According to r2SCAN meta-GGA, RuRhPtAl3 (space group No. 38) (-3% biaxial strain in the (001) plane) has an a of 2.992 Å, a unit-cell parameter b of 4.053 Å, a lattice parameter c of 12.87 Å, a ρ of 10.21 g/cm^3, a mean distance to the closest neighbouring atom of 2.521 Å and a smallest first-neighbour distance of rhodium of 2.523 Å.
At the r2SCAN meta-GGA level, La2Ag2SiSn (space group No. 156) shows an a of 4.654 Å, a lattice parameter c of 8.098 Å, a ρ of 7.000 g/cm^3 and a mean distance to the closest neighbouring atom of 2.886 Å.
At the r2SCAN meta-GGA level, Ga2Se2Te (space group No. 109) (-3% uniaxial strain along [001]) shows an a of 7.381 Å, a lattice parameter c of 10.50 Å, a ρ of 4.936 g/cm^3, a mean distance to the closest neighbouring atom of 2.442 Å, a smallest first-neighbour distance of selenium of 2.409 Å and a longest center-to-vertex distance in the Se coordination polyhedron of 2.470 Å. Experiment gives unstrained Ga2Se2Te (I41md) a = 7.261, c = 10.72 Å (diffraction).
At the r2SCAN meta-GGA level, 2H delafossite silver aluminate (+1.5% uniaxial strain along [1-100]) shows an a of 2.909 Å, a lattice parameter c of 12.23 Å, a ρ of 6.238 g/cm^3, a mean distance to the closest neighbouring atom of 1.964 Å, a smallest first-neighbour distance of aluminum of 1.915 Å and a longest center-to-vertex distance in the Al coordination polyhedron of 1.938 Å. Experimentally, unstrained AgAlO2 (2H, P63/mmc) has a = 2.896, c = 12.219 Å (single crystal, X-ray diffraction).
According to r2SCAN meta-GGA, In2Ga2PAs3 (space group P3m1) (+1.2% uniaxial strain along [0001]) has an a of 4.101 Å, a lattice parameter c of 13.79 Å, a ρ of 5.167 g/cm^3, a mean distance to the closest neighbouring atom of 2.502 Å, a smallest first-neighbour distance of gallium of 2.468 Å and a longest center-to-vertex distance in the Ga coordination polyhedron of 2.502 Å.
At the r2SCAN meta-GGA level, SrNiAuCd (space group No. 160) (+4.5% biaxial strain in the (11-20) plane) shows an a of 4.654 Å, a lattice parameter c of 16.45 Å, a ρ of 7.686 g/cm^3, a mean distance to the closest neighbouring atom of 2.726 Å, a smallest first-neighbour distance of strontium of 3.036 Å and a longest center-to-vertex distance in the Sr coordination polyhedron of 3.822 Å.
At the r2SCAN meta-GGA level, CdGa4P4Se (space group No. 160) (+1% uniaxial strain along [0001]) shows an a of 3.898 Å, a lattice parameter c of 49.64 Å, a ρ of 4.532 g/cm^3, a mean distance to the closest neighbouring atom of 2.397 Å, a smallest first-neighbour distance of phosphorus of 2.375 Å and a longest center-to-vertex distance in the P coordination polyhedron of 2.508 Å.
At the r2SCAN meta-GGA level, Ba3SiO (space group No. 74) (at 4.5 GPa) shows an a of 7.333 Å, a unit-cell parameter b of 10.40 Å, a lattice parameter c of 7.393 Å, a ρ of 5.372 g/cm^3, a mean distance to the closest neighbouring atom of 2.751 Å and a smallest first-neighbour distance of oxygen of 2.636 Å.
According to r2SCAN meta-GGA, K2PtS2 (space group No. 36) has an a of 3.625 Å, a unit-cell parameter b of 11.57 Å, a lattice parameter c of 11.87 Å, a ρ of 4.503 g/cm^3 and a mean distance to the closest neighbouring atom of 2.701 Å.
According to r2SCAN meta-GGA, RbKPtH2 (space group No. 160) has an a of 5.139 Å, a lattice parameter c of 17.57 Å, a ρ of 3.987 g/cm^3 and a mean distance to the closest neighbouring atom of 2.109 Å.
According to r2SCAN meta-GGA, YNiB2 (space group No. 38) (at 6 GPa) has an a of 3.747 Å, a unit-cell parameter b of 4.747 Å, a lattice parameter c of 5.877 Å, a ρ of 5.376 g/cm^3, a mean distance to the closest neighbouring atom of 1.947 Å and a smallest first-neighbour distance of yttrium of 2.680 Å.
According to GGA-PBEsol, In2AlP2As (space group No. 164) has an a of 3.780 Å, a lattice parameter c of 9.477 Å, a ρ of 5.572 g/cm^3 and a mean distance to the closest neighbouring atom of 2.656 Å.
At the r2SCAN meta-GGA level, Ga5AlP4Sb2 (space group No. 25) shows an a of 4.014 Å, a unit-cell parameter b of 12.06 Å, a lattice parameter c of 5.679 Å, a ρ of 4.489 g/cm^3 and a mean distance to the closest neighbouring atom of 2.419 Å.
According to HSE06 hybrid DFT, Na2MnSnS4 (space group I-4) has an a of 6.375 Å, a lattice parameter c of 10.22 Å, a ρ of 2.780 g/cm^3, a mean distance to the closest neighbouring atom of 2.500 Å, a smallest first-neighbour distance of tin of 2.398 Å and a longest center-to-vertex distance in the Sn coordination polyhedron of 2.398 Å.
At the HSE06 hybrid DFT level, Sr2PbSnO6 (space group P21/c) (at 8 GPa) shows an a of 5.687 Å, a unit-cell parameter b of 5.754 Å, a lattice parameter c of 9.865 Å, a ρ of 7.512 g/cm^3, a mean distance to the closest neighbouring atom of 2.127 Å and a smallest first-neighbour distance of tin of 2.034 Å.
At the HSE06 hybrid DFT level, zircon-type bismuth vanadate shows an a of 7.311 Å, a lattice parameter c of 6.419 Å, a ρ of 6.270 g/cm^3 and a mean distance to the closest neighbouring atom of 1.820 Å. When it is measured, a = 7.303, c = 6.458 Å (dreyerite, zircon type) and the density is 6.25 g/cm³ (dreyerite, X-ray).
At the GGA-PBEsol level, Cs2Ga2BrCl5 (space group No. 1) (-1% biaxial strain in the (001) plane) shows an a of 6.124 Å, a unit-cell parameter b of 7.150 Å, a lattice parameter c of 8.351 Å, a ρ of 3.254 g/cm^3, a mean distance to the closest neighbouring atom of 2.509 Å and a smallest first-neighbour distance of cesium of 3.488 Å.
According to r2SCAN meta-GGA, BeAg2GeO4 (space group No. 82) has an a of 4.955 Å, a lattice parameter c of 7.670 Å, a ρ of 6.374 g/cm^3 and a mean distance to the closest neighbouring atom of 1.847 Å.
According to r2SCAN meta-GGA, monoclinic AlNbO4 (space group C2/m) (+1.5% uniaxial strain along [010]) has an a of 12.07 Å, a unit-cell parameter b of 3.823 Å, a lattice parameter c of 6.462 Å, a ρ of 4.298 g/cm^3, a mean distance to the closest neighbouring atom of 1.861 Å and a longest center-to-vertex distance in the O coordination polyhedron of 2.167 Å. As measured, AlNbO4 (C2/m) has a = 12.156, b = 3.735, c = 6.489 Å (X-ray powder diffraction, on the paper's own axes).
At the r2SCAN meta-GGA level, 3C-aluminum nitride shows an a of 4.370 Å, a ρ of 3.262 g/cm^3, a mean distance to the closest neighbouring atom of 1.892 Å and an average distance from N to its 4 nearest neighbors of 1.892 Å. When it is measured, a = 4.38 Å (zincblende, 298 K). When AlN (P63mc) is measured, the density is 3.28 g/cm³ (substrate ceramic).
According to GGA-PBEsol, CaCu2Si2 (space group No. 69) (remark: doubtful: the k-mesh, or the interpolation on it, may be too coarse) has an a of 5.668 Å and a unit-cell parameter b of 5.688 Å.
According to r2SCAN meta-GGA, Ba3HfZr2O9 (space group No. 164) has an a of 5.934 Å, a lattice parameter c of 7.267 Å, a ρ of 6.872 g/cm^3, a mean distance to the closest neighbouring atom of 2.268 Å and an average distance from Zr to its 6 nearest neighbors of 2.103 Å.
According to HSE06 hybrid DFT, Cs2GeCl5Br (space group No. 107) has an a of 7.537 Å, a lattice parameter c of 10.48 Å, a ρ of 3.323 g/cm^3, a mean distance to the closest neighbouring atom of 2.646 Å, a smallest first-neighbour distance of bromine of 2.487 Å and a longest center-to-vertex distance in the Br coordination polyhedron of 2.487 Å.
According to r2SCAN+D3(BJ), Sn2PtS3Se3 (space group No. 156) (at 2 GPa) has an a of 3.686 Å, a lattice parameter c of 16.63 Å, a ρ of 6.499 g/cm^3, a mean distance to the closest neighbouring atom of 2.561 Å and an average distance from the Pt site to its 6 nearest neighbors of 2.457 Å.
According to r2SCAN meta-GGA, CdZn5S4Se2 (space group P3m1) (at 0.5 GPa) has an a of 3.914 Å, a lattice parameter c of 19.32 Å, a ρ of 4.699 g/cm^3, a mean distance to the closest neighbouring atom of 2.357 Å, a smallest first-neighbour distance of selenium of 2.424 Å and a longest center-to-vertex distance in the Se coordination polyhedron of 2.627 Å.
According to GGA-PBEsol, Ge5SSe2Te2 (space group No. 160) has an a of 3.992 Å, a lattice parameter c of 49.94 Å, a ρ of 5.842 g/cm^3 and a mean distance to the closest neighbouring atom of 2.714 Å.
At the r2SCAN+D3(BJ) level, InGa5Se5S (space group Cm) (at 3 GPa) shows an a of 15.51 Å, a unit-cell parameter b of 3.714 Å, a lattice parameter c of 11.52 Å, a ρ of 5.369 g/cm^3, a mean distance to the closest neighbouring atom of 2.406 Å and a smallest first-neighbour distance of selenium of 2.423 Å.
At the r2SCAN meta-GGA level, RbLiCl2 (space group No. 129) shows an a of 4.767 Å, a lattice parameter c of 9.159 Å, a ρ of 2.606 g/cm^3, a mean distance to the closest neighbouring atom of 2.609 Å, a smallest first-neighbour distance of rubidium of 3.276 Å and a longest center-to-vertex distance in the Rb coordination polyhedron of 3.926 Å.
According to r2SCAN meta-GGA, tricopper arsenide (space group No. 221) has an a of 4.530 Å, a ρ of 4.744 g/cm^3, a mean distance to the closest neighbouring atom of 2.265 Å and an average distance from Cu to its 2 nearest neighbors of 2.265 Å. As measured, Cu3As (hexagonal) has a density of 8 g/cm³.
According to HSE06 hybrid DFT, lonsdaleite silicon (+2% biaxial strain in the (11-20) plane) has an a of 3.881 Å, a lattice parameter c of 6.456 Å, a ρ of 2.248 g/cm^3, a mean distance to the closest neighbouring atom of 2.365 Å, a smallest first-neighbour distance of silicon of 2.365 Å and a longest center-to-vertex distance in the Si coordination polyhedron of 2.407 Å. In the lab, unstrained Si (diamond type, Fd-3m) shows a density of 2.33 g/cm³. In the lab, unstrained Si (δ-Si, α-La type, P63/mmc) shows a = 3.8, c = 6.28 Å (decompressed from β-Si).
According to r2SCAN meta-GGA, CoNiAgIr (space group No. 25) (+1% uniaxial strain along [010]) has an a of 2.696 Å, a unit-cell parameter b of 4.258 Å, a lattice parameter c of 4.787 Å, a ρ of 12.62 g/cm^3, a mean distance to the closest neighbouring atom of 2.554 Å and a smallest first-neighbour distance of nickel of 2.472 Å.
At the HSE06 hybrid DFT level, Rb2LiScF6 (space group No. 225) shows an a of 8.387 Å, a ρ of 3.792 g/cm^3 and a mean distance to the closest neighbouring atom of 2.232 Å.